Simulation summary

Q: What does DFT-r2SCAN give for antifluorite lithium telluride (under 4 GPa)?
A: The calculated band gap Eg is 2.78 eV.

Task: estimate the DFT-PBE result for FePt2Ni in P4/mmm (-2% uniaxial strain along [001]).
Answer: calculated band gap Eg 0.00 eV

Q: What does DFT (LDA) give for GST124 in No. 166 (uniaxial strain ε = +1% along [1-100])?
A: The mean atomic volume is 28.8 Å^3/atom.

Task: estimate the HSE06+D3(BJ) result for Sr2ZrSnO6 in Fm-3m.
Answer: calculated direct band gap 5.902 eV

Q: What does DFT-PBEsol give for MnSeTe in No. 14 (uniaxial strain ε = +2.4% along [001])?
A: The cell parameter a is 6.089 Å, the lattice constant b is 6.154 Å, the lattice parameter c is 6.385 Å, the calculated density is 7.283 g/cm^3, the average nearest-neighbor distance is 2.473 Å and the minimum first-shell distance around Te is 2.527 Å.

Task: estimate the LAK result for the scandium platinum antimonide Sc₅PtSb₃ in No. 193.
Answer: density of electronic states g(E) within roughly 0.4 eV on either side of the Fermi level 0.801 states/eV per atom

Task: estimate the PBE+rVV10L result for CoNiGeSi in No. 4 (uniaxial strain ε = +3% along [010]).
Answer: density of electronic states g(E) within roughly 0.2 eV on either side of the Fermi level 0.465 states/eV per atom

Q: What does PET-OMat-S (machine-learned potential) give for copper indium diselenide in No. 160 (uniaxial strain ε = +2% along [11-20])?
A: The total energy per atom referenced to zero strain is 1.786 meV atom⁻¹ and the applied uniaxial stress (σ > 0 for tension) is 1.142 GPa.

Q: What does DFT-PBE give for the Mn-Fe-Pd-Ni compound MnFe₄Pd₂Ni₃ in No. 99 (uniaxial strain ε = +2.25% along [100])?
A: The net magnetization is 1.76 μB/atom.

Task: estimate the PBE+D3(BJ) result for the barium silver antimonide Ba₂AgSb in No. 225 ((110) biaxial strain, ε = +1%).
Answer: total energy per atom referenced to zero strain 1.366 meV atom⁻¹ and mean in-plane stress σ∥ (positive = tensile) 0.612 GPa

Measurements on Co (Fm-3m) find a C11 of 225 GPa (298 K), a C12 of 160 GPa (298 K) and a C44 of 92 GPa (298 K).
Task: estimate the DFT-PBEsol result for face-centered cubic cobalt.
Answer: density of electronic states g(E) within roughly 0.2 eV on either side of the Fermi level 1.137 states/eV per atom, Fermi velocity averaged over the Fermi surface 3.766 10⁵ m/s, spin polarization near EF -73.07 %, elastic tensor component C11 327.1 GPa, elastic tensor component C12 196.0 GPa and elastic tensor component C44 160.2 GPa

As measured, LiPt3B (P-62m) has a volume of 13.63 Å³/atom (diffraction).
Task: estimate the DFT-r2SCAN result for the lithium platinum boride LiPt₃B in No. 191.
Answer: mean atomic volume 14.3 Å^3/atom

Task: estimate the PET-OMat-S (machine-learned potential) result for the titanium cobalt nickel silicide TiCo₂NiSi₂ in No. 26.
Answer: bulk modulus B 155 GPa

Q: What does DFT-PBEsol give for cubic potassium hexachlorostannate(IV)?
A: The energy relative to the P4/mnc phase is 5.20 meV atom⁻¹.

Q: What does PBE+U give for V₄Co₂O₉F₃ in No. 5?
A: The mean atomic volume is 11.1 Å^3/atom.

Task: estimate the DFT-PBEsol result for hcp Fe in P63/mmc (+1.5% biaxial strain in the (0001) plane).
Answer: density of electronic states g(E) within roughly 0.2 eV on either side of the Fermi level 1.228 states/eV per atom, Fermi velocity averaged over the Fermi surface 3.664 10⁵ m/s, total energy per atom referenced to zero strain 8.975 meV atom⁻¹ and mean in-plane stress σ∥ (positive = tensile) 9.620 GPa

Q: What does r2SCAN+rVV10 give for magnesite (magnesium carbonate) in No. 167?
A: The orientationally averaged effective hole mass (harmonic average) is 3.029 m_0.

Q: What does PET-OMAD-S (machine-learned potential) give for the hafnium titanium vanadium nitride HfTi₂V₃N₆ in No. 12?
A: The frequency of the lowest Γ-point optical mode (negative values denote imaginary frequencies) is -113.1 cm⁻¹.

Task: estimate the DFT-PBEsol result for the yttrium titanium oxide Y₃TiO₆ in No. 189 ((0001) biaxial strain, ε = +2.25%).
Answer: mean atomic volume 17.2 Å^3/atom

Task: estimate the DFT-PBE result for the terbium vanadium boride TbV₂B₂ in No. 70.
Answer: cell parameter a 6.682 Å, lattice constant b 9.313 Å and lattice parameter c 9.353 Å

Task: estimate the PET-OMat-S (machine-learned potential) result for the Ca-Ga compound CaGa₂ in No. 194 ((0001) biaxial strain, ε = -1%).
Answer: frequency of the lowest Γ-point optical mode (negative values denote imaginary frequencies) 103.7 cm⁻¹

Task: estimate the DFT-PBEsol result for Pb3S2Se in Cmmm.
Answer: orientationally averaged effective hole mass (harmonic average) 0.122 m_0

Q: What does DFT-PBEsol give for PZT 50/50 in No. 123?
A: The orientationally averaged effective hole mass (harmonic average) is 0.427 m_0.

Task: estimate the SevenNet-0 (machine-learned potential) result for Ti4WN5 in Immm.
Answer: mean atomic volume 9.7 Å^3/atom